First-principles data

compound; symmetry; case; functional; remark; result; experiment
In3GaN2Sb2; Cm; -; LDA; -; formation energy from the elements 0.01 eV/atom; -
rhombohedral Pb2SeTe; R-3m; -3% biaxial strain parallel to (0001); GGA-PBEsol; -; average volume per atom 29.9 A^3/atom; -
tetragonal MnFe2Pt3; P4/mmm; -; HSE; not the ground state; "density of states within about 0.2 eV of the Fermi energy 0.321 states/eV per atom; spin polarization around the Fermi energy -37.89 %; max. atomic spin moment ms 4.380 μB"; -
hexagonal Zr4RuAlN2; P-6m2; -; GGA-PBEsol; -; "lowest optical-branch frequency at the BZ center (negative for an imaginary mode) 63.76 cm^-1; e-ph resistivity at 300 K (I ∥ ab) 44.61 μΩ cm; phonon-limited resistivity along the c axis at 300 K 86.51 μΩ cm; electron-phonon coupling strength λ 0.543; electronic mean free path at T = 300 K 3.942 nm"; -
orthorhombic Ba4Li3AgAs4; Imm2; -; PET-MAD-S 1.6 (machine-learned potential); -; average volume per atom 27.3 A^3/atom; -
monoclinic Y2Cu3In; Cm; -; MACE-MPA-0 (machine-learned potential); -; formation energy from the elements -0.29 eV/atom; -
orthorhombic TiMoPtAl5; Pmm2; -; GGA-PBEsol; without LO-TO splitting; maximum zone-center phonon frequency (no LO-TO splitting) 389 cm^-1; -
NaK2P; Fm-3m; -; PET-MAD-S 1.6 (machine-learned potential); -; formation energy from the elements -0.22 eV/atom; -
BePb2SSe2; P-3m1; -; LAK; -; average volume per atom 24.6 A^3/atom; -
trigonal Ag2TeI6; P-31m; -; optB88-vdW; -; average volume per atom 36.3 A^3/atom; -
rhombohedral Hf2PdTe6; R-3; -; PET-OMAD-S (machine-learned potential); -; B0 27 GPa; -
monoclinic HfTeSe; C2/m; -; SCAN+rVV10; -; calculated energy band gap 0.00 eV; -
tetragonal YTiSb; P4/nmm; -; PET-MAD-S 1.6 (machine-learned potential); -; "Hill-averaged shear modulus GH 40.94 GPa; E_VRH 104.3 GPa; single-crystal elastic constant C11 106.5 GPa; single-crystal elastic constant C12 70.53 GPa; single-crystal elastic constant C13 48.12 GPa; single-crystal elastic constant C33 146.0 GPa"; -
KIn2ClBr2; I4/mmm; -; HSE; -; lowest optical-branch frequency at the BZ center (negative for an imaginary mode) 16.77 cm^-1; -
rock-salt SrSe; Fm-3m; -; LDA; -; average volume per atom 28.9 A^3/atom; volume = 30.23 Å³/atom (diffraction)
orthorhombic Mg2PtPd; Cmmm; -; WC; -; calculated energy band gap 0.00 eV; -
Sc2Rh6B; Fm-3m; -; r²SCAN; -; formation energy from the elements -0.82 eV/atom; -
monoclinic Pb2Sn2SeSTe2; Pm; -; r²SCAN; -; mixing energy relative to PbSnSTe and PbSnSeTe in the P21/m structure 0.876 meV/atom; -
ZrPt2SSe5; P3m1; -; rVV10; -; "single-crystal elastic constant C33 42.43 GPa; single-crystal elastic constant C44 19.27 GPa; polycrystalline Poisson's ratio ν (Hill average) 0.244"; -
tetragonal CdBe4SSe4; I-4m2; -; GGA-PBEsol; -; formation energy from the elements -0.76 eV/atom; -
SrLaCu2As2; P-3m1; on the lattice of SrLaPt2As2; LDA; -; calculated energy band gap 0.00 eV; -
orthorhombic Sc2Ru2Al; Immm; +1.6% biaxial strain parallel to (001); PET-OMat-S (machine-learned potential); without LO-TO splitting; maximum zone-center phonon frequency (no LO-TO splitting) 351 cm^-1; -
tetragonal Al2CTe; I-42d; -; r²SCAN; -; me* 0.29 m_e; -
KRhSe2; R3m; +3% biaxial strain in the (0001) plane; GGA-PBEsol; -; "total energy per atom referenced to zero strain 15.51 meV/atom; mean in-plane stress σ∥ (positive = tensile) 3.581 GPa"; -